First-principles data

PBEsol+DMFT run on RhPtNiGa (space group F-43m), (110) surface, 6.3 Å film finished: calculated energy gap = 0.00 eV
HISS run on tetragonal Zr3PdZn2 (space group P4/mmm) finished: calculated energy gap = 0.00 eV
HSE06 run on tetragonal Fe2Co2Ni (space group I4mm), (100) surface, slab thickness = 4.9 Å finished: calculated energy gap = 0.00 eV
rVV10 run on monoclinic HfTiS2Se2 (space group Pm), sheet, 1L finished: calculated energy gap = 0.15 eV
HSE06 run on tetragonal CdHg3Se4 (space group I-42m) finished: calculated energy gap = 0.22 eV
r2SCAN run on NaRuBi2O6 (space group P21/c), (001) surface, 8.0 Å film (remark: not the ground state) finished: calculated energy gap = 0.70 eV
r2SCAN run on rhombohedral YInSe3 (space group R3c), (11-20) surface, slab thickness = 14.1 Å finished: calculated energy gap = 1.27 eV
TASK run on tetragonal LaRhNiSi2 (space group P4/nmm) finished: calculated energy gap = 0.00 eV
HSE06 run on Sc3NiC4 (space group Immm), (100) surface, 6.8 Å film finished: calculated energy gap = 0.00 eV [experiment: bulk Sc3NiC4 (Immm): band gap = 0 eV (a metal, no gap)]
HSE06 run on Pt3AgCu8, (001) film, slab thickness ca. 13 Å, Miller indices {111} referred to the underlying cubic lattice finished: calculated energy gap = 0.00 eV
PBEsol run on triclinic GaAl3N2As2 (space group P1) finished: calculated energy gap = 0.00 eV
HSE06 run on trigonal TiSiC2 (space group P3m1), (11-20) surface, slab thickness = 9.7 Å finished: calculated energy gap = 1.73 eV
HSE06 run on monoclinic Ge2Si2C (space group Cm) (remark: doubtful) finished: calculated energy gap = 0.32 eV
rVV10 run on triclinic Cu4In2Al2S6TeSe (space group P1) finished: calculated energy gap = 0.56 eV
HSE06 run on CsLiPbSe2, (001) film, ≈10-Å-thick layer with the outermost Cs substituted by Rb, indices in the ordered crystal's lattice basis finished: calculated energy gap = 2.08 eV
HSEsol run on ZnSn3O4, sheet finished: calculated energy gap = 1.48 eV
HSE06 run on tetragonal La5YAg4 (space group P4/mmm), (101) surface, slab thickness = 11.0 Å finished: calculated energy gap = 0.00 eV
WC run on monoclinic Ge5S2SeTe2 (space group Cm), (010) surface, slab thickness = 7.9 Å finished: calculated energy gap = 0.45 eV
HSEsol run on hexagonal TiIrGe (space group P-6m2), (11-20) surface, slab thickness = 10.6 Å finished: calculated energy gap = 0.00 eV [experiment: bulk TiIrGe (Pnma): band gap = 0 eV (a metal, no gap)]
HSE12s run on orthorhombic FrNa2P (space group Pmmn), (100) surface, slab thickness = 9.9 Å finished: calculated energy gap = 0.52 eV
r2SCAN run on orthorhombic CuPtSb (space group Cmce), (001) surface, slab thickness = 6.4 Å finished: calculated energy gap = 0.00 eV
r2SCAN run on trigonal CaRu2O6 (space group P-31m), (11-20) surface, slab thickness = 5.2 Å finished: calculated energy gap = 0.29 eV
PBEsol run on tetragonal V4SiSb2 (space group I4/mcm), (101) surface, slab thickness = 6.3 Å finished: calculated energy gap = 0.00 eV
r2SCAN run on Mn4GeS8 (space group F-43m), (001) surface, 13.9 Å film finished: calculated energy gap = 0.00 eV